In experiments on TiN (Fm-3m), the volume is 9.49 Å³/atom (diffraction).
Task: estimate the RPBE+SOC result for δ-titanium nitride.
Answer: cell volume per atom 10 Å3/atom

Task: estimate the PET-OMat-S (machine-learned potential) result for magnesium germanium nitride (MgGeN2) (R3m) (+1.5% (0001) biaxial strain).
Answer: strain energy 4.999 meV/atom and average in-plane stress (σ_xx + σ_yy)/2 (tensile > 0) 4.272 GPa

Q: What does DFT-PBEsol give for InAlSb2 (P-4m2)?
A: The E_form is -0.1 eV/atom.

Task: estimate the WC result for CoCu4Ni (R-3m) (remark: doubtful: it includes the strain energy of another functional's geometry).
Answer: E_form 0.6 eV/atom

Q: What does DFT-PBE give for Cd4SSeTe2 (P2/m)?
A: The ρ is 6.668 g/cm^3, the average nearest-neighbor distance ⟨d_NN⟩ is 2.886 angstrom, the unit-cell edge length a is 7.162 angstrom, the b is 4.124 angstrom, the c is 7.279 angstrom and the conventional unit cell angle β is 109.1 deg.

Q: What does DFT (LDA) give for ordered PbTe0.75Se0.25 (Pm-3m) (uniaxial strain ε = +2% along [110])?
A: The cell volume per atom is 31 Å3/atom.

Task: estimate the DFT-PBE result for Al3Pt2 (P-3m1) (at 8 gigapascals).
Answer: average DOS within approximately ±0.2 eV of the Fermi level 0.170 states/eV per atom, orientationally averaged unscreened plasma frequency 5.515 eV, intraband plasma frequency ω_p (E ∥ ab) 6.023 eV, ħω_p,c 4.322 eV, ρ × λ (directional average) 16.71 10⁻¹⁶ Ω m² and in-plane ρλ product 14.01 10⁻¹⁶ Ω m²

Q: What does DFT-PBE give for CrSn8Y2 (P4/mmm)?
A: The largest on-site spin moment is 2.810 μ_B.

Task: estimate the DFT-PBE result for As2InTi (P3m1).
Answer: magnetic moment per atom 0.2 μB per atom

Q: What does DFT-PBE give for Co3RuSi4 (R3) (+1.5% (0001) biaxial strain)?
A: The average DOS within approximately ±0.2 eV of the Fermi level is 0.602 states/eV per atom, the spin polarization around the Fermi energy is -51.89 %, the largest on-site spin moment is 0.288 μ_B, the strain energy is 5.843 meV/atom and the average in-plane stress (σ_xx + σ_yy)/2 (tensile > 0) is 5.216 GPa.

Q: What does DFT-PBEsol give for As2Ga4NSb (Pm)?
A: The average DOS within approximately ±0.2 eV of the Fermi level is 0.105 states/eV per atom.

Task: estimate the DFT-PBE result for CaHf2O6Sr (P4/mmm) (at 3 gigapascals).
Answer: unit-cell edge length a 4.096 angstrom, c 8.191 angstrom, ρ 7.017 g/cm^3 and average nearest-neighbor distance ⟨d_NN⟩ 2.212 angstrom